DFT results

formula	space group	system	theory	remark	result	measured
Rh$_2$AgIn$_3$	P4/mmm	-	SevenNet-l3i5 (machine-learned potential)	-	incompressibility 104 GPa	-
γ-H$_4$NBr	P4/nmm	-	HSE06+D3	-	ρ 2.419 g/cm^3; mean NN distance 1.254 Å; unit-cell parameter a 5.720 Å; cell parameter along the c axis 4.110 Å; mean interatomic distance between bromine and its 4 nearest neighbouring atoms 2.366 Å	a = 5.826, c = 4.136 Å (diffraction); H4NBr (solid, Pm-3m): density 2429 kg/m³ (293 K)
ZrTi2N3	R32	-	SCAN+rVV10	doubtful: it includes the strain energy of another functional's geometry	E$_{form}$ -1.9 eV per atom	-
Ba$_2$Te$_2$SeS	P1	-2.4% equibiaxial strain in (001)	evGW0@r2SCAN	-	computed bandgap energy 1.8 eV	-
ZrCu2Sn	Fm-3m	-	PBEsol+SOC	without LO-TO splitting	highest-frequency Γ mode without LO–TO splitting 176 1/cm	-
ordered Sn$_{0.5}$Ge$_{0.5}$	Pmna	uniaxial strain ∥ [010]: +2%, transverse dimensions constant	r²SCAN	-	D(E) averaged from about 0.2 eV below to about 0.2 eV above E$_F$ 0.075 states/eV per atom; elastic strain energy 3.535 meV atom⁻¹; σ (uniaxial, tension positive) 1.907 GPa	-
Ti$_2$TaMoNb$_2$C$_6$	C2	-0.5% equibiaxial strain in (001)	PET-MAD-S 1.6 (machine-learned potential)	-	average volume per atom 11 Å3/atom	-
Ba$_2$InO$_3$Br	P4/nmm	+1% equibiaxial strain in (001)	r2SCAN+D3(BJ)	without LO-TO splitting	highest-frequency Γ mode without LO–TO splitting 589 1/cm	-
Y$_3$Ni$_2$Ag	P4/mmm	-	LDA	-	D(E) averaged from about 0.2 eV below to about 0.2 eV above E$_F$ 0.768 states/eV per atom	-
Y2CN2O2	P-3m1	-	r²SCAN	-	E$_{form}$ -2.4 eV per atom	-
ZrSi5N8	R-3m	on the lattice of ZrGe5N8	GGA-PBEsol	-	computed E$_g$^dir 0.984 eV	-
Li$_3$ScPd$_4$	Im$\bar{3}$m	-	PET-OMAD-S (machine-learned potential)	-	transverse wave speed c$_T$ in a polycrystalline solid 2.129 km/s; Debye temperature from elastic constants 295.2 K	-